Simulation summary

Calculations on Ca3V2O8 (space group C2/m) with HSE06 yield a calculated E_gap of 5.09 eV. In experiments on Ca3V2O8 (R3c), the optical gap is 3.55 eV (powder, UV-vis diffuse reflectance onset).
Calculations on Tl11CuPa4F32 (space group C2) with PBE0 yield a calculated E_gap of 4.10 eV.
Calculations on ordered Ba1.5Sr0.5C3 (space group P2_1) with r2SCAN+rVV10 yield a calculated E_gap of 0.99 eV.
Calculations on Mg8Zn3GaSe12 (space group Cm) with HSEsol yield a calculated E_gap of 1.05 eV.
With HSE06, we obtain for MgGa2SiN4 (space group I-42m) a calculated E_gap of 4.22 eV.
Calculations on MnCoB2 (space group P-1) with r²SCAN yield a calculated E_gap of 0.00 eV.
With r2SCAN+rVV10, we obtain for Ba6Ca2As2Te5 (space group R-3m) a calculated E_gap of 1.80 eV.
Calculations on CsAs2S3 (space group Imm2) with HSE06 yield a calculated E_gap of 2.54 eV.
With HSE06, we obtain for Cs2Sr3Si4Te4O24 (space group R-3) a calculated E_gap of 4.75 eV.
With HSE06, we obtain for KBe2(BO3)F2 (space group R32) a calculated E_gap of 8.14 eV. In experiments on it, the optical gap is 8.43 eV (UV absorption edge).
With r²SCAN, we obtain for pyrite-type GeN2 (space group Pa-3) a calculated E_gap of 2.97 eV.
Calculations on LiBiO2(OH)2 (space group C2/c) with HSE06 yield a calculated E_gap of 3.07 eV.
With r²SCAN, we obtain for NaHg (space group Pm-3m) a calculated E_gap of 0.00 eV.
Calculations on SrBi7V8O32 (space group P1) with HSE06 yield a calculated E_gap of 1.15 eV.
Calculations on Zn2InTaN4 (space group I-42m) with HSE06 yield a calculated E_gap of 2.92 eV.
With HSE06, we obtain for GeSi2O6 (space group C2/c) a calculated E_gap of 5.70 eV.